Compound	Symmetry	System	Method	Remark	Highest-frequency Γ mode without LO–TO splitting [cm-1]	measured
tin germanide SnGe	#216	-	revPBE	without LO-TO splitting	214	-
GaAl2As3	P3m1	-2.4% biaxial strain in the (0001) plane	PET-MAD-S 1.6+D3(BJ) (machine-learned potential)	without LO-TO splitting	395	-
aluminum tantalate	#109	-	GGA-PBEsol	without LO-TO splitting	874	-
In2PSb	R3m	-	GGA-PBE	without LO-TO splitting	282	-
molybdenum diselenide	-	sheet, in-plane strain: +1%, biaxial	GGA-PBEsol	without LO-TO splitting	352	-
WMoS2Te2	P-6m2	+1% uniaxial strain along [0001]	DFT-LDA	without LO-TO splitting	439	-
indium(I) bromide	#63	-	r2SCAN meta-GGA	without LO-TO splitting	96	-
SbTaF8	#65	-	PET-MAD-S 1.6+D3(BJ) (machine-learned potential)	without LO-TO splitting	699	-
scandium gallium nitride ScGaN2	#166	-	PET-OMAD-S (machine-learned potential)	without LO-TO splitting	627	-
GdScO3	P3m1	-	MACE-MPA-0 (machine-learned potential)	without LO-TO splitting	532	GdScO3 (Pnma): highest zone-centre phonon = 669 cm⁻¹ (single crystal, polarized Raman scattering at room temperature)
Si2GeSn	R3m	-	GGA-PBEsol	without LO-TO splitting	431	-
β-cristobalite silica	#122	-	GGA-PBE	without LO-TO splitting	1102	SiO2 (P42/mnm): highest zone-centre phonon = 966.2 cm⁻¹ (Raman)
niobium zirconium oxide NbZrO4	#115	-	MACE-MPA-0 (machine-learned potential)	without LO-TO splitting	566	-
CdSiCS	#156	under uniaxial strain of -1.5% in the [0001] direction, other dimensions fixed	SevenNet-0 (machine-learned potential)	without LO-TO splitting	678	-
O3-type sodium chromium disulfide	-	-	r2SCAN meta-GGA	without LO-TO splitting	343	-
yttrium gallium nitride YGa2N3	#164	at the lattice parameters of YSc2N3	GGA-PBE	without LO-TO splitting	531	-
Cs2LiGaI6	P4/mmm	-	SevenNet-l3i5 (machine-learned potential)	without LO-TO splitting	155	-
niobium phosphide	#109	under uniaxial strain of +3% in the [001] direction, other dimensions fixed	optB88-vdW	without LO-TO splitting	362	unstrained NbP (non-centrosymmetric body-centred tetragonal (NbAs type), I41md): highest zone-centre phonon = 389.2 cm⁻¹ (single crystal, 300 K, polarized micro-Raman)
CoAl2 intermetallic	#164	-	r2SCAN meta-GGA	without LO-TO splitting	350	-
silver copper iodide Ag3CuI4	#166	-	GFN1-xTB (tight binding)	without LO-TO splitting	130	-
BaCd intermetallic	#221	-	GGA-PBE	without LO-TO splitting	81	-
barium calcium bismuth antimonide BaCaBi2Sb2	#8	-	PET-OMAD-S (machine-learned potential)	without LO-TO splitting	168	-
Ta3SbS10	Pm	-	MACE-MPA-0+D3(BJ) (machine-learned potential)	doubtful: it relaxed to a cell whose proportions differ from the given one's by over 8%; without LO-TO splitting	402	-
Ga6As2PSb3	P31m	on the lattice of Al6As2PSb3	SevenNet-l3i5 (machine-learned potential)	without LO-TO splitting	313	-
zirconium hafnium nitride Zr2HfN3	#164	-	GGA-PBEsol	without LO-TO splitting	527	-
scandium yttrium nitride Sc5YN6	#123	-	r2SCAN meta-GGA	without LO-TO splitting	670	-
Si3C5	#215	-1.5% equibiaxial strain in (001)	Tersoff (force field)	without LO-TO splitting	2280	-
Ca2TiSnO6	P4/mmm	-	MACE-MPA-0 (machine-learned potential)	without LO-TO splitting	792	-
SnWO5	C2	-	PET-OMat-S+D3(BJ) (machine-learned potential)	without LO-TO splitting	892	-
TiVWN3	P3m1	-	SevenNet-0 (machine-learned potential)	without LO-TO splitting	671	-
silver copper aluminum sulfide AgCuAl2S4	#82	-	MACE-MPA-0 (machine-learned potential)	without LO-TO splitting	416	-
yttrium aluminum nitride Y4AlN5	#139	-	SevenNet-0 (machine-learned potential)	without LO-TO splitting	758	-